Computed values

aluminum vanadium oxide AlV3O9 (space group C2/c) by hybrid DFT (HSE06) → cell volume per atom 15 Å³/atom
Zr5As2Te4 (space group R-3m) by r²SCAN+rVV10 → cell volume per atom 24 Å³/atom
6H-perovskite Ru2GdBa3O9 by DFT (r2SCAN) → cell volume per atom 15 Å³/atom; vs lab value: volume 14.73 Å³/atom (diffraction)
molybdenum iron phosphide MoFeP (space group Pnma) by BEEF-vdW → cell volume per atom 12 Å³/atom
MnNi3Ga intermetallic (space group Immm) by DFT (r2SCAN) → cell volume per atom 12 Å³/atom
In2Te2S (space group R3m) by r²SCAN+rVV10 → cell volume per atom 31 Å³/atom
TiPd intermetallic (space group P4/nmm), spin-restricted by DFT (r2SCAN) → cell volume per atom 16 Å³/atom; vs lab value: TiPd (Pm-3m): volume 16.08 Å³/atom (diffraction)
AlIn2AsSe2S (space group Cm) by r²SCAN+rVV10 → cell volume per atom 27 Å³/atom
Rb2MoS4 (rubidium tetrathiomolybdate) (space group Pnma) by r²SCAN+rVV10 → cell volume per atom 30 Å³/atom; vs lab value: volume 30.18 Å³/atom (293 K, diffraction)
palladium copper telluride Pd6CuTe (space group C2/m) by DFT (r2SCAN) → cell volume per atom 15 Å³/atom
scandium rhodium oxide Sc3RhO6 (space group R-3) by DFT (r2SCAN) → cell volume per atom 12 Å³/atom
zirconium lead carbide Zr2PbC (space group P63/mmc) by DFT (PBEsol) → cell volume per atom 18 Å³/atom